Simulation summary

Calculations on Pb2HfTiO6 (P4mm) with DFT (PBE) (remark: doubtful: it includes the strain energy of another functional's geometry) yield an enthalpy of formation of -2.34 eV atom⁻¹.
Calculations on HfSi4C5 (R3m) with DFT (PBE) yield an enthalpy of formation of -0.14 eV atom⁻¹.
Calculations on ordered Ge0.25Si0.75C (Amm2) with revPBE+D3(BJ) (remark: doubtful: it includes the strain energy of another functional's geometry) yield an enthalpy of formation of -0.13 eV atom⁻¹.
With rSCAN, we obtain for MgCdZn2Se4 (Pm) (remark: doubtful: it includes the strain energy of another functional's geometry) an enthalpy of formation of -0.95 eV atom⁻¹.
With WC, we obtain for Cr3Ga (Pm-3n) (remark: doubtful: it includes the strain energy of another functional's geometry) an enthalpy of formation of -0.02 eV atom⁻¹. When Cr3Ga (Pm-3n) is measured, the formation enthalpy is -47.2 kJ/mol (powder, 298 K, direct synthesis calorimetry).
With DFT (PBEsol), we obtain for WZrTi2Si8 (Amm2) an enthalpy of formation of -0.52 eV atom⁻¹.
With PW91, we obtain for GaAlN2 (P3m1) (remark: doubtful: it includes the strain energy of another functional's geometry) an enthalpy of formation of -0.98 eV atom⁻¹.
With TPSS, we obtain for WIrCoNi (Pmmm) an enthalpy of formation of -0.09 eV atom⁻¹.
Calculations on cadmium silicon arsenide (CdSiAs2) (Aem2) with PET-OMAD-S (machine-learned potential) yield an enthalpy of formation of -0.06 eV atom⁻¹. Measurements on CdSiAs2 (I-42d) find a formation enthalpy of -74.5 kJ/mol.
Calculations on titanium carbide (TiC) (P63/mmc) with DFT-LDA yield an enthalpy of formation of -0.63 eV atom⁻¹. Experiment gives TiC (NaCl type, Fm-3m) a formation enthalpy of -184.1 kJ/mol (298 K).
Calculations on Ti3TaSi8 (Cm) with r2SCAN meta-GGA yield an enthalpy of formation of -0.49 eV atom⁻¹.
Calculations on Ge3P4 (Fd-3m) with PET-OMAD-S (machine-learned potential) yield an enthalpy of formation of 0.20 eV atom⁻¹.
With SevenNet-l3i5 (machine-learned potential), we obtain for antiperovskite Co3SnC (Pm-3m) an enthalpy of formation of -0.02 eV atom⁻¹.
With PBE+D3, we obtain for alpha-germanium nitride (remark: doubtful: it includes the strain energy of another functional's geometry) an enthalpy of formation of -0.10 eV atom⁻¹. In the lab, Ge3N4 (phase not stated) shows a formation enthalpy of -15.1 kcal/mol, or -0.0935 eV/atom (298 K).
With DFT-LDA, we obtain for In2BAsSb2 (P3m1) an enthalpy of formation of 0.21 eV atom⁻¹.
Calculations on LaZn2 (Imma) with DFT (PBE) (remark: doubtful: it includes the strain energy of another functional's geometry) yield an enthalpy of formation of -0.36 eV atom⁻¹. When LaZn2 (Imma) is measured, the formation enthalpy is -101 kJ/mol (give or take 0.061, at 298 K, by solution calorimetry in tin).
Calculations on V2CSi (R-3m) with r2SCAN meta-GGA yield an enthalpy of formation of -0.48 eV atom⁻¹.
With PBE+U, we obtain for Lu3ScV4O16 (C222) an enthalpy of formation of -3.17 eV atom⁻¹.
Calculations on BiSe3 (P4/mmm) with PBE+D4 yield an enthalpy of formation of 0.17 eV atom⁻¹.
Calculations on CuAg2TeS3I (Cm) with WC (remark: doubtful: it includes the strain energy of another functional's geometry) yield an enthalpy of formation of -0.09 eV atom⁻¹.
Calculations on HAlS2 (Pnma) with DFT (PBE) (remark: doubtful: it relaxed to a cell whose proportions differ from the given one's by over 8%) yield an enthalpy of formation of -0.78 eV atom⁻¹.
With RPBE, we obtain for YScN2 (P4/mmm) an enthalpy of formation of -1.57 eV atom⁻¹.
Calculations on CdCr3Ni8O16 (P-4m2) with PBE+U yield an enthalpy of formation of -1.43 eV atom⁻¹.
Calculations on wurtzite mercury selenide (P63mc) with DFT (PBEsol) yield an enthalpy of formation of -0.23 eV atom⁻¹. Experiment gives HgSe (F-43m) a formation enthalpy of -43.3 kJ/mol.